First-principles data

When a free-standing 2D crystal of I<sub>2</sub>SSb<sub>2</sub>Se (in-plane ε<sub>xx</sub> = ε<sub>yy</sub> = +3%) is calculated with PBE+D3 (remark: doubtful), the hole eff. mass (directional harmonic avg.) is 3.653 mₑ.

When ordered Sc<sub>0.5</sub>In<sub>0.5</sub>N (space group I4<sub>1</sub>/amd, tetragonal) is calculated with PBEsol, the hole eff. mass (directional harmonic avg.) is 0.547 mₑ.

We ran r2SCAN on Ag<sub>4</sub>O<sub>4</sub>W (space group I4/mmm, tetragonal) (remark: doubtful) and found that its hole eff. mass (directional harmonic avg.) is 0.351 mₑ.

We ran PBE+D3 on SSb<sub>2</sub>SeTe (space group R3m, rhombohedral) (+0.75% equibiaxial strain in (0001)) and found that its hole eff. mass (directional harmonic avg.) is 0.205 mₑ, its E<sub>strained</sub> − E<sub>unstrained</sub> is 0.771 meV atom⁻¹ and its direction-averaged in-plane stress σ<sub>ip</sub> (positive for tension) is 0.617 GPa.

We ran LDA on ordered Cd<sub>0.8</sub>Zn<sub>0.2</sub>S (space group Imm2, orthorhombic) and found that its hole eff. mass (directional harmonic avg.) is 0.259 mₑ.

When CsH<sub>2</sub>O<sub>4</sub>Sb (space group P2<sub>1</sub>, monoclinic) is calculated with PBE+D3 (remark: doubtful), the hole eff. mass (directional harmonic avg.) is 8.258 mₑ.

When orthorhombic tridymite (silicon(IV) oxide) (space group C222<sub>1</sub>, orthorhombic) is calculated with PBEsol (remark: doubtful), the hole eff. mass (directional harmonic avg.) is 2.306 mₑ.

We ran PBE on ordered Hg<sub>0.2</sub>Zn<sub>0.8</sub>Te (space group I-4, tetragonal) and found that its hole eff. mass (directional harmonic avg.) is 0.151 mₑ.

We ran PBEsol on ordered Cd<sub>0.25</sub>Zn<sub>0.75</sub>O (space group I-42m, tetragonal) (in the MgZn<sub>3</sub>O<sub>4</sub> lattice) (remark: doubtful: the gap is so narrow that the bands may be inverted) and found that its hole eff. mass (directional harmonic avg.) is 0.174 mₑ.

We ran PBEsol on IInLiP (space group R3m, rhombohedral) (at 2 GPa) (remark: doubtful) and found that its hole eff. mass (directional harmonic avg.) is 0.394 mₑ.

When 2H-tungsten(IV) telluride (space group P6<sub>3</sub>/mmc, hexagonal) (-0.75% equibiaxial strain in (0001)) is calculated with rev-vdW-DF2, the hole eff. mass (directional harmonic avg.) is 0.485 mₑ, the E<sub>strained</sub> − E<sub>unstrained</sub> is 1.498 meV atom⁻¹ and the direction-averaged in-plane stress σ<sub>ip</sub> (positive for tension) is -1.208 GPa.

We ran LDA on MgSiN<sub>2</sub> (magnesium silicon nitride) (space group R3m, rhombohedral) (+3% equibiaxial strain in (0001)) (remark: doubtful) and found that its hole eff. mass (directional harmonic avg.) is 0.880 mₑ.

When LaYTa2S8 (space group Cm) is calculated with PBE, the hole eff. mass (directional harmonic avg.) is 2.263 mₑ.

When Al<sub>2</sub>As<sub>2</sub>InSb (space group Imm2, orthorhombic) (uniaxial strain ε = -1% along [001]) is calculated with PBEsol, the hole eff. mass (directional harmonic avg.) is 0.119 mₑ.

We ran PBEsol on AlAs<sub>6</sub>Ga<sub>4</sub>In (space group P3m1, trigonal) (uniaxial strain ε = -0.5% along [0001]) (remark: doubtful: the gap is so narrow that the bands may be inverted) and found that its hole eff. mass (directional harmonic avg.) is 0.087 mₑ.

We ran PBEsol on BaCaHf2O6 (space group P4/mmm) (remark: doubtful) and found that its hole eff. mass (directional harmonic avg.) is 1.201 mₑ.

We ran PBE on YScO3 (space group P3m1) (on the lattice of LaScO3) (remark: doubtful) and found that its hole eff. mass (directional harmonic avg.) is 1.191 mₑ.

When ordered In<sub>0.5</sub>Ga<sub>0.25</sub>Al<sub>0.25</sub>N (space group Cm, monoclinic) is calculated with GLLB-SC, the hole eff. mass (directional harmonic avg.) is 0.415 mₑ.

When Sn3Ge5Se7Te (space group Pm) (+1.8% shear strain between [100] and [010]) is calculated with LDA, the hole eff. mass (directional harmonic avg.) is 0.273 mₑ, the E<sub>strained</sub> − E<sub>unstrained</sub> is 1.096 meV atom⁻¹ and the shear stress σ<sub>s</sub> is 0.817 GPa.

When ordered W<sub>0.75</sub>Mo<sub>0.25</sub>Se<sub>1.5</sub>Te<sub>0.5</sub> (space group P3m1, trigonal) ((0001) in-plane biaxial strain of +1.5%, no out-of-plane cell relaxation) is calculated with LDA, the hole eff. mass (directional harmonic avg.) is 0.794 mₑ.

We ran LDA on rhombohedral moly disulfide (under +2.25% shear between [0001] and [11-20]) and found that its hole eff. mass (directional harmonic avg.) is 0.653 mₑ, its E<sub>strained</sub> − E<sub>unstrained</sub> is 0.685 meV atom⁻¹ and its shear stress σ<sub>s</sub> is 0.597 GPa. Experimentally, unstrained MoS2 (2H, P63/mmc) has a hole mass of 0.8 m_e (in the basal plane, 20 K, ARPES).

When HfO<sub>2</sub> (hafnium(IV) oxide) (space group Pca2<sub>1</sub>, orthorhombic) (ε = +3% along [100], all other strain components zero) is calculated with PBE, the hole eff. mass (directional harmonic avg.) is 2.250 mₑ, the E<sub>strained</sub> − E<sub>unstrained</sub> is 8.168 meV atom⁻¹ and the axial stress under uniaxial loading (tensile positive) is 6.859 GPa.

We ran PBE on BiBr<sub>6</sub>Cs<sub>2</sub>Tl (space group Fm-3m, cubic) (-2.4% equibiaxial strain in (001)) and found that its hole eff. mass (directional harmonic avg.) is 0.153 mₑ, its E<sub>strained</sub> − E<sub>unstrained</sub> is 6.495 meV atom⁻¹ and its direction-averaged in-plane stress σ<sub>ip</sub> (positive for tension) is -1.021 GPa.

When AgLiNbO<sub>6</sub>Ta (space group R3, rhombohedral) (in the NaLiTaNbO<sub>6</sub> lattice) is calculated with PW91 (remark: doubtful), the hole eff. mass (directional harmonic avg.) is 1.948 mₑ.

When a free-standing 2D crystal of MgO<sub>3</sub>Sn<sub>2</sub> (uniaxially strained by +1% along a shortest lattice vector) is calculated with PBE (remark: doubtful), the hole eff. mass (directional harmonic avg.) is 6.822 mₑ.

When Bi<sub>2</sub>GeSb<sub>2</sub>Te<sub>7</sub> (space group P-3m1, trigonal) is calculated with rev-vdW-DF2 (remark: doubtful: the gap is so narrow that the bands may be inverted), the hole eff. mass (directional harmonic avg.) is 0.046 mₑ.

We ran PBEsol on AsBaCdF (space group P4/nmm, tetragonal) (uniaxial strain ε = +2% along [001]) and found that its hole eff. mass (directional harmonic avg.) is 0.344 mₑ, its E<sub>strained</sub> − E<sub>unstrained</sub> is 1.072 meV atom⁻¹ and its axial stress under uniaxial loading (tensile positive) is 0.879 GPa.

When Ge<sub>3</sub>Hf<sub>3</sub>N<sub>8</sub> (space group P-6, hexagonal) is calculated with r2SCAN (remark: doubtful), the hole eff. mass (directional harmonic avg.) is 1.373 mₑ.

When ZrGeO<sub>4</sub> (zirconium orthogermanate) (space group Pmma, orthorhombic) is calculated with RPBE, the hole eff. mass (directional harmonic avg.) is 2.453 mₑ.

When Na2H3CO4F (space group P21/m) (+2% biaxial strain in the (010) plane, other dimensions held) is calculated with vdW-DF-cx (remark: doubtful), the hole eff. mass (directional harmonic avg.) is 6.483 mₑ.

We ran PBE on ordered Cd<sub>0.375</sub>Zn<sub>0.625</sub>S<sub>0.625</sub>Se<sub>0.375</sub> (space group Cm, monoclinic) (uniaxial strain ε = +0.8% along [010]) and found that its hole eff. mass (directional harmonic avg.) is 0.346 mₑ, its E<sub>strained</sub> − E<sub>unstrained</sub> is 0.189 meV atom⁻¹ and its axial stress under uniaxial loading (tensile positive) is 0.506 GPa.

When orthorhombic zinc silicon nitride is calculated with rev-vdW-DF2, the hole eff. mass (directional harmonic avg.) is 1.154 mₑ.